Calculated properties

beta-cristobalite SiO$_2$ (I-42d) was studied in LDA, where its mean atomic volume equals 14.7 A^3/atom. When SiO2 (P3121) is measured, the volume is 12.58 Å³/atom (diffraction).
berndtite (SnS$_2$) (P-3m1) was studied in PET-OMat-S+D3(BJ) (machine-learned potential), where its mean atomic volume equals 22.6 A^3/atom.
hexagonal La$_2$O$_2$S (P-3m1) (at 6 GPa) was studied in PET-OMat-S+D3(BJ) (machine-learned potential), where its mean atomic volume equals 18.4 A^3/atom. In the lab, La2O2S (P-3m1) at ambient pressure shows a volume of 19.70 Å³/atom (diffraction).
Within SevenNet-l3i5 (machine-learned potential), stannite Cu$_2$CdGeTe$_4$ is found to have a mean atomic volume of 29.5 A^3/atom.
Li$_2$AuGa (F-43m) was studied in LDA, where its mean atomic volume equals 14.1 A^3/atom. Measurements on Li2AuGa (F-43m) find a volume of 14.81 Å³/atom (diffraction).
Within GGA-PBEsol, Heusler ScNi$_2$Sn (Fm-3m) is found to have a mean atomic volume of 14.7 A^3/atom. In the lab, it shows a volume of 15.10 Å³/atom (diffraction).
Within GGA-PBE, marcasite-type FeSe$_2$ (Pnnm) is found to have a mean atomic volume of 16.7 A^3/atom. Experiment gives FeSe2 (Pnnm) a volume of 16.52 Å³/atom (198 K, diffraction).
α-Zr (P6$_3$/mmc) was studied in EAM (force field), where its mean atomic volume equals 23.2 A^3/atom. When it is measured, the volume is 23.28 Å³/atom (diffraction).
rock-salt SrSe (at 8 GPa) was studied in GGA-PBEsol, where its mean atomic volume equals 26.0 A^3/atom. Experimentally, SrSe (Fm-3m) at ambient pressure has a volume of 30.23 Å³/atom (diffraction).
Within GGA-PBE, NbVSi (P3m1) is found to have a mean atomic volume of 16.1 A^3/atom.
Within GGA-PBE, shandite-type Ni$_3$Sn$_2$S$_2$ is found to have a mean atomic volume of 16.8 A^3/atom. In experiments on it, the volume is 16.19 Å³/atom (diffraction).
Within GGA-PBE, NiCu2Pt (F-43m) is found to have a mean atomic volume of 12.8 A^3/atom.
YAuO$_2$ (P6$_3$/mmc) was studied in PET-OMat-S (machine-learned potential), where its mean atomic volume equals 16.8 A^3/atom.
AlBNAs (R3m) (+0.8% biaxial strain in the (10-10) plane) was studied in LAK, where its mean atomic volume equals 12.8 A^3/atom.
BeZnS2 (P3m1) (-1% uniaxial strain along [0001]) was studied in SevenNet-0 (machine-learned potential), where its mean atomic volume equals 17.3 A^3/atom.
Hf2Ga (I4/mcm) was studied in GGA-PBEsol, where its mean atomic volume equals 19.1 A^3/atom. In experiments on it, the volume is 19.74 Å³/atom (diffraction).
Zr$_3$HfN$_4$ (Cmmm) was studied in GGA-PBE, where its mean atomic volume equals 12.0 A^3/atom.
Within PW91, δ-AuSn (P6$_3$/mmc) is found to have a mean atomic volume of 23.9 A^3/atom. When AuSn (P63/mmc) is measured, the volume is 22.35 Å³/atom (diffraction).
TaP$_2$ (P6/mmm) was studied in SCAN, where its mean atomic volume equals 14.5 A^3/atom.
Within GGA-PBEsol, rutile-type OsO$_2$ (-1.5% biaxial strain in the (110) plane) is found to have a mean atomic volume of 10.3 A^3/atom. Measurements on unstrained OsO2 (P42/mnm) find a volume of 10.75 Å³/atom (diffraction).
AlB2-type VB2 (P6/mmm) was studied in GGA-PBE, where its mean atomic volume equals 7.8 A^3/atom. In experiments on it, the volume is 7.82 Å³/atom (diffraction).
Within AIREBO (force field), cubic diamond (C) (+1.6% biaxial strain in the (001) plane) is found to have a mean atomic volume of 5.8 A^3/atom. Measurements on unstrained C (Fd-3m) find a volume of 5.67 Å³/atom (313 K, diffraction).
Within PET-OMat-S (machine-learned potential), cuprite Cu$_2$O (+1% uniaxial strain along [001]) is found to have a mean atomic volume of 13.1 A^3/atom. Experimentally, unstrained Cu2O (Pn-3m) has a volume of 12.97 Å³/atom (diffraction).
Within r²SCAN, K2Te (Fm-3m) is found to have a mean atomic volume of 45.1 A^3/atom. In the lab, K2Te (Fm-3m) shows a volume of 45.15 Å³/atom (diffraction).
Within BLYP, C54 TiSi2 (Fddd) (-1% biaxial strain in the (001) plane) is found to have a mean atomic volume of 14.8 A^3/atom. Measurements on unstrained TiSi2 (Fddd) find a volume of 14.14 Å³/atom (diffraction).
Within PET-OMAD-S (machine-learned potential), C15 ZrMo$_2$ (at 10 GPa) is found to have a mean atomic volume of 16.9 A^3/atom. Measurements on ZrMo2 (Fd-3m) at ambient pressure find a volume of 17.92 Å³/atom (diffraction).
Within GGA-PBE, delta′-NbN (-2% biaxial strain in the (0001) plane) is found to have a mean atomic volume of 10.5 A^3/atom. Measurements on unstrained NbN (P63/mmc) find a volume of 10.55 Å³/atom (diffraction).
Within PBE+D3, antifluorite K$_2$S (at 2 GPa) is found to have a mean atomic volume of 30.9 A^3/atom. Measurements on K2S (Fm-3m) at ambient pressure find a volume of 33.65 Å³/atom (diffraction).
Within GGA-PBEsol, AlPN$_2$ (P-4m2) is found to have a mean atomic volume of 10.7 A^3/atom.
TaHfCN (P4/mmm) was studied in GGA-PBEsol, where its mean atomic volume equals 11.2 A^3/atom.
Within r²SCAN, ScLiS$_2$ (P3m1) is found to have a mean atomic volume of 19.5 A^3/atom.
chalcopyrite CuInTe$_2$ (at 6 GPa) was studied in GGA-PBEsol, where its mean atomic volume equals 27.0 A^3/atom. Experimentally, CuInTe2 (I-42d) at ambient pressure has a volume of 29.33 Å³/atom (diffraction).